Computed values

Calculations on hafnium titanate (#109) (pressurized to 15 GPa) with MACE-MPA-0 (machine-learned potential) yield a mean atomic volume of 11 Å³ per atom. Calculations on molybdenum mononitride (#194) with r2SCAN meta-GGA (remark: doubtful: it includes the strain energy of another functional's geometry) yield a structural energy difference relative to the P63mc form of 6.56 meV per atom. Calculations on MoWB4 (#186) with SCAN (remark: doubtful: it includes the strain energy of another functional's geometry) yield an E_rel (reference: P-3m1 ordering, 14% unlike pairs) of -0.569 meV per atom. With DFT (PBEsol), we obtain for ZnCd2SeTe2 (#156) (-0.75% (0001) biaxial strain) a strain perpendicular to the (0001) plane of 0.597 %. With r2SCAN meta-GGA, we obtain for NiCoMn (#156) (+3% (0001) biaxial strain) an electronic density of states near the Fermi level (within about 0.2 eV) of 0.979 states/eV per atom, an avg. Fermi velocity vF of 2.286 10⁵ m/s, a spin polarization near the Fermi level of -56.18 % and a largest local spin magnetic moment μ_spin of 3.186 μ_B. Calculations on wurtzite zinc monoxide (uniaxial [11-20] strain of +0.5%) with DFT (PBEsol) yield a mean atomic volume of 12 Å³ per atom. As measured, unstrained ZnO (P63mc) has a volume of 11.90 Å³/atom (298 K, diffraction). Calculations on Nb4S5Se3 (#156) (+2% (0001) biaxial strain) with r²SCAN+D3(BJ) yield a strain energy of 11.15 meV per atom and an average of the two in-plane principal stresses (tension taken as positive) of 4.281 GPa. With PET-OMat-S (machine-learned potential), we obtain for chromium orthoniobate (#31) a modulus of rigidity (Hill average) of 55.81 GPa and an E_Hill of 139.2 GPa. Measurements on CrNbO4 (alloy, P42/mnm) find a shear modulus of 100 GPa and a Young's modulus of 253 GPa. With DFT (PBE), we obtain for HgK2O2 (#139) a lattice parameter a of 3.997 Å, a c-axis length of 14.14 Å, a crystallographic density Dx of 4.568 g/cc and a ⟨dNN⟩ of 2.273 Å. Experimentally, it has a = 3.928, c = 13.88 Å (diffraction). With DFT-LDA, we obtain for PbSiC2 (#115) a formation enthalpy of 0.7 eV per atom. With r2SCAN meta-GGA, we obtain for CaSrTi2O6 (Fm-3m) a mean atomic volume of 12 Å³ per atom. Calculations on GaInSc2O6 (#187) with DFT (PBE) (remark: doubtful: it includes the strain energy of another functional's geometry) yield a formation enthalpy of -2.5 eV per atom. Calculations on Cd2GeSiO6 (R3) with r2SCAN meta-GGA yield a lowest zone-centre optic mode frequency (negative when imaginary) of 117.8 cm^-1, a mean clamped-ion dielectric constant of 3.991, a n∞ (orientational average) of 1.998 and an extraordinary minus ordinary refractive index of 0.048. With DFT-LDA, we obtain for wurtzite CdTe (P63mc) a lowest zone-centre optic mode frequency (negative when imaginary) of 27.64 cm^-1. Calculations on V2Nb3Ta3N8 (#156) (uniaxial [11-20] strain of -1%) with DFT (PBE) yield an electronic density of states near the Fermi level (within about 0.4 eV) of 0.127 states/eV per atom. Calculations on NiCu3 (#139) with DFT-LDA yield a mean atomic volume of 11 Å³ per atom. Calculations on Ga2AlNAs2 (P3m1) with PET-MAD-S 1.6 (machine-learned potential) (remark: without LO-TO splitting) yield a highest optical phonon frequency at Γ of 575 cm^-1. With MACE-MPA-0 (machine-learned potential), we obtain for CdMgS2 (#160) (+1.5% (10-10) biaxial strain) a strain energy of 2.533 meV per atom and an average of the two in-plane principal stresses (tension taken as positive) of 1.101 GPa. Calculations on Al4Se3S (#156) (-1.5% (0001) biaxial strain) with DFT-LDA yield a strain energy of 4.212 meV per atom and an average of the two in-plane principal stresses (tension taken as positive) of -1.944 GPa. With MACE-MPA-0+D3(BJ) (machine-learned potential), we obtain for Ga3AlO6 (#146) a formation enthalpy of -2.4 eV per atom. Calculations on 1T-tantalum(IV) selenide (-1.5% (0001) biaxial strain) with PBE+D3(BJ) yield a mean atomic volume of 20 Å³ per atom. Experiment gives unstrained TaSe2 (P63/mmc) a volume of 21.75 Å³/atom (diffraction). With DFT (PBE), we obtain for PbSc2Se4 (#62) (at the lattice parameters of Sc2PbS4) an electron effective mass m* of 0.54 m0. Calculations on Ga2InN3 (#156) (uniaxial strain ∥ [1-100]: +2.4%, transverse dimensions constant) with MACE-MPA-0 (machine-learned potential) yield a strain energy of 5.340 meV per atom and a longitudinal stress in uniaxial tension (+) or compression (−) of 5.311 GPa. With DFT (PBEsol), we obtain for alpha-ditantalum carbide (#164) (-1% (0001) biaxial strain) a strain energy of 5.163 meV per atom and an average of the two in-plane principal stresses (tension taken as positive) of -5.953 GPa. With DFT-LDA, we obtain for Ni3Pd (P-3m1) an electronic density of states near the Fermi level (within about 0.4 eV) of 1.682 states/eV per atom, a spin polarization near the Fermi level of -59.14 % and a largest local spin magnetic moment μ_spin of 0.795 μ_B. Calculations on Fe4LaP12 (#204) (under biaxial strain of +2.25% in the (001) plane, other dimensions fixed) with DFT-LDA (remark: doubtful) yield an electronic density of states near the Fermi level (within about 0.4 eV) of 0.298 states/eV per atom. With DFT (PBE), we obtain for SnGe7 (#215) an electronic density of states near the Fermi level (within about 0.2 eV) of 0.048 states/eV per atom, a modulus of rigidity (Hill average) of 38.56 GPa, an E_Hill of 93.58 GPa, a c11 of 92.63 GPa, a c12 of 35.34 GPa and a c44 of 47.05 GPa. With DFT (PBEsol), we obtain for a 2D sheet of niobium(IV) sulfide a lowest zone-centre optic mode frequency (negative when imaginary) of 215.7 cm^-1. Calculations on TiBrCl (#70) with DFT (PBE) yield a formation enthalpy of -1.0 eV per atom. Calculations on ScBN2 (#123) with DFT (PBE) (remark: without LO-TO splitting) yield a highest optical phonon frequency at Γ of 695 cm^-1. With DFT (PBEsol), we obtain for B4 magnesium monosulfide (initial structure: wurtzite) a calculated Eg^dir of 3.314 eV. Calculations on SnCdAg2O4 (#99) with rVV10 yield a formation enthalpy of -0.6 eV per atom.